Simulation summary

Task: estimate the r2SCAN result for orthorhombic Gd2AgIn3 in Pmm2.
Answer: largest atomic moment 7.31 μB, magnetisation 0.00 T, size of the spin polarisation at Fermi level 0.00 % and lead of parallel spins over the best other order -8 meV per magnetic atom

Q: What does r2SCAN give for a (100)-oriented orthorhombic ZrVFe surface in Amm2?
A: The surface energy is 2.47 J/m2.

Task: estimate the r2SCAN result for monoclinic Cr3Rh7 in C2/m.
Answer: formation energy -0.09 eV/atom

Q: What does r2SCANh give for a neutral vacancy on the oxygen sublattice (V_O) in rhombohedral Sc3AlO6 in R-3?
A: The change of the net moment by a vacancy is 0.00 μB.

Q: What does r2SCAN+rVV10 give for the (20-1) surface of SbB3O6 in C2?
A: The semilocal electron affinity is 3.52 eV and the semilocal ionisation energy is 7.86 eV.

Q: What does r2SCAN give for the (20-1) surface of Ba4CdSn11O16 in Pm?
A: The surface energy is 0.45 J/m2.

Q: What does HSE06 give for tetragonal Na2Sm2Ti3O10 in I4/mmm?
A: The formation energy is -3.09 eV/atom.

Task: estimate the r2SCAN result for cubic Th3Pd12Hg in Im-3m.
Answer: net magnetic moment 0.00 μB/atom

Q: What does r2SCAN give for Sc2CSb in P63/mmc?
A: The theoretical band gap is 0.00 eV.

Task: estimate the HSE06 result for tetragonal Cu2GaBSe4 in I-4.
Answer: theoretical least direct gap 2.17 eV and theoretical band gap with spin-orbit coupling 2.11 eV

Q: What does r2SCAN give for monoclinic CaBi2O4 in C2/c?
A: The volume is 17.7 Å³/atom.

Q: What does r2SCAN give for K2SiAs2 in Ibam?
A: The energy of the cheapest swap of two unlike atoms is 2.55 eV.

Q: What does HSE06 give for tetragonal ThP2S6 in P4_2/m?
A: The theoretical band gap is 3.48 eV.

Task: estimate the r2SCAN+rVV10 result for the (221) surface of LuAlB4 in Cmmm.
Answer: work function 4.16 eV

Q: What does HSE06 give for Li2ZrTeO6 in R3?
A: The theoretical band gap is 4.92 eV.
Experimentally, Li2ZrTeO6 (R3) has a band gap of 4.06 eV.

Task: estimate the r2SCAN result for a (110)-oriented cubic MgAg2Cd surface in Fm-3m (slab: large).
Answer: adsorption energy of H by r2SCAN -0.045 eV, adsorption energy of CO by r2SCAN -0.42 eV and adsorption energy of H less that of CO by r2SCAN 0.37 eV

Task: estimate the HSE06 result for PbGe(BO3)2 in R-3.
Answer: theoretical band gap 5.41 eV

Q: What does r2SCAN give for triclinic Bi4MgO8 in P-1?
A: The theoretical least direct gap is 1.22 eV.

Task: estimate the r2SCAN+rVV10, against HSE06's band edges result for Pt on Al's site in InAl3Sb4 in P-43m.
Answer: defect's donor level, below the conduction-band bottom 1.11 eV, defect's acceptor level, above the valence-band top 0.74 eV and defect's deepest level, from the nearer band edge 0.74 eV

Q: What does r2SCAN give for cubic quadruple perovskite CaMn7O12?
A: The net magnetic moment is 1.35 μB/atom.

Q: What does r2SCAN give for dilute-limit Ag incorporation in rhombohedral HfZr3N4 in R-3m?
A: The heat of solution of Ag is 1.83 eV, the heat of solution of Ag at saturation is 1.83 eV and the change of volume by one atom of Ag is 3.6 Å³.

Q: What does r2SCAN give for monoclinic LaCuS2 in P2_1/c?
A: The shear modulus is 39 GPa and the Young's modulus is 99 GPa.

Q: What does r2SCAN give for a (10-12)-oriented hexagonal LiBaSb surface in P6_3/mmc?
A: The surface energy is 0.58 J/m2.

Q: What does r2SCAN+rVV10 give for orthorhombic CeNi2Ga in Pnma?
A: The volume is 16.1 Å³/atom.

Task: estimate the an estimate of Ce³⁺'s light (PBEsol ΔSCF and a learned potential's force constants, scaled to measurement) result for Y3O4Br in Cmcm.
Answer: estimated energy of Ce³⁺'s 5d-4f emission 3.10 eV

Task: estimate the r2SCAN+rVV10 result for hexagonal Ac2PtTe in P6_3/mmc.
Answer: density 9.40 g/cm³, energy above competing phases 13 meV/atom, cohesive energy 5.56 eV/atom and states at Fermi level 0.22 per eV per atom

Q: What does r2SCAN give for tetragonal LaZn2PN4 in I-42m?
A: The density is 6.20 g/cm³, the energy above competing phases is -64 meV/atom and the cohesive energy is 4.55 eV/atom.

Q: What does r2SCAN give for a bromine interstitial (Br_i) in orthorhombic Ba2Sc2O5 in Pbam?
A: The change of the cell's net moment with one Br atom added is 1 μB.

Q: What does r2SCAN give for a neutral Si vacancy in diopside (CaMgSi2O6) in C2/c?
A: The change of the net moment by a vacancy is 2 μB.

Q: What does HSE06+D3 give for tetragonal Li2CdSnTe4 in I-4?
A: The theoretical band gap is 1.84 eV.

Q: What does r2SCAN give for monoclinic Li2HfO3 in C2/c?
A: The bulk modulus is 115 GPa.

Q: What does r2SCAN give for scheelite-type BaWO4?
A: The surface energy of the lowest termination of (001) is 0.446 J/m².